DFT results

## Ni3RuSi8 [C2/m, #12]
PET-OMat-S (machine-learned potential) results
compression modulus: 158 GPa

## AlSb [Cm, #8], initial space group Cm
DFT-PBEsol results
remark: doubtful
energy difference ΔE with respect to the P1 phase: -4.68 meV per atom

## CoCu2Se4Sn [C2, #5], (001)-plane biaxial strain: +2%
SevenNet-0 (machine-learned potential) results
volume per atom: 23.5 Å³/atom
experiment: unstrained CoCu2Se4Sn (I-42m): volume 22.72 Å³/atom (diffraction)

## Al6NbW [P4/mmm, #123], at 4 GPa
rev-vdW-DF2 results
calculated electronic band gap: 0.00 eV

## CdZn2SSe2 [P3m1], at 1 GPa
DFT-PBEsol results
softest optical mode frequency at q = 0 (negative if unstable): 40.05 1/cm

## CoCu [P63/mmc, #194], +1.6% axial strain in the [1-100] direction
DFT (r2SCAN) results
net magnetization: 0.92 Bohr magnetons per atom

## Ge5N8Si [Pm, #6], (010)-plane biaxial strain: -0.75%
DFT (r2SCAN) results
calculated electronic band gap: 3.16 eV

## CaCoNiBi2 [I-4m2]
DFT-PBEsol results
ΔEf: -0.09 eV atom⁻¹

## CGeSi2 [P-4m2, #115], (001)-plane biaxial strain: -2%
PBE+D3(BJ) results
remark: without LO-TO splitting
ω_max(Γ): 658 1/cm

## NiPt2Si4Ti [Pm, #6]
DFT-PBEsol results
ΔEf: -0.61 eV atom⁻¹

## InB4N5 [R3m]
DFT (LDA) results
remark: doubtful: it includes the strain energy of another functional's geometry
ΔEf: -0.85 eV atom⁻¹

## O6PbSrTi2 [I4mm, #107], lattice parameters set to BaSrTi2O6 values
DFT-PBE results
mean NN distance: 2.044 angstrom
average distance from the Pb site to its 12 nearest neighbors: 2.856 angstrom

## CdO14P4V2 [P-1, #2]
DFT-PBE results
a-axis length: 4.863 angstrom
cell length b: 7.042 angstrom
lattice constant c: 7.924 angstrom
theoretical density: 3.587 g/cc
mean NN distance: 1.611 angstrom
experiment: a = 4.783, b = 6.97, c = 7.764 Å (crystal structure refinement, on the paper's own axes)

## Ge5Si3 [R3m, #160]
GFN1-xTB (tight binding) results
volume per atom: 23.4 Å³/atom

## SrAl2HfO6 [P4/mmm], at 2 GPa
DFT-PBEsol results
volume per atom: 9.8 Å³/atom

## AgAuS [Fddd, #70], (001)-plane biaxial strain: +2.4%
PET-OMat-S (machine-learned potential) results
volume per atom: 21.7 Å³/atom